Simulation summary

LDA predicts that CuCNSe in R3m (remark: without LO-TO splitting) has a highest zone-center phonon frequency of 2189 cm⁻¹.
PET-OMat-S+D3(BJ) (machine-learned potential) gives Se in C2/m (at 3 GPa) (remark: without LO-TO splitting) a highest zone-center phonon frequency of 347 cm⁻¹. Experimentally, Se (trigonal, P3121) at ambient pressure has a highest zone-centre phonon of 237 cm⁻¹ (A1 mode, Raman scattering).
PET-OMAD-S (machine-learned potential) predicts that TiWRu$_{4}$Al$_{2}$ in P4/mmm (remark: without LO-TO splitting) has a highest zone-center phonon frequency of 382 cm⁻¹.
vdW-DF3-opt2 predicts that PdSe$_{2}$ (palladium diselenide) in P2$_{1}$/c (pressurized to 3 GPa) (remark: without LO-TO splitting) has a highest zone-center phonon frequency of 225 cm⁻¹. Experimentally, PdSe2 (orthorhombic puckered pentagonal layered, Pbca) at ambient pressure has a highest zone-centre phonon of 271.5 cm⁻¹ (300 K, Raman).
PET-OMat-S (machine-learned potential) gives Al$_{3}$PSb$_{2}$ in P3m1 (remark: without LO-TO splitting) a highest zone-center phonon frequency of 406 cm⁻¹.
HSE06 gives MgPd$_{5}$ in Cmmm (remark: without LO-TO splitting) a highest zone-center phonon frequency of 253 cm⁻¹.
PET-OMat-S+D3(BJ) (machine-learned potential) predicts that BClBrI in P2$_{1}$/m (remark: without LO-TO splitting) has a highest zone-center phonon frequency of 870 cm⁻¹.
r²SCAN gives HfTaIn$_{4}$ in P4/mmm (-2% equibiaxial strain in (001)) (remark: without LO-TO splitting) a highest zone-center phonon frequency of 169 cm⁻¹.
PBEsol predicts that KAuH$_{2}$ in Immm (remark: without LO-TO splitting) has a highest zone-center phonon frequency of 1283 cm⁻¹.
PBEsol gives BaTaNO$_{2}$ in P4mm (remark: without LO-TO splitting) a highest zone-center phonon frequency of 677 cm⁻¹.
HSE06 predicts that BaRuNiAs$_{2}$ in I-4m2 (remark: without LO-TO splitting) has a highest zone-center phonon frequency of 287 cm⁻¹.
PBEsol gives ZrAgAl in P-6m2 (remark: without LO-TO splitting) a highest zone-center phonon frequency of 313 cm⁻¹.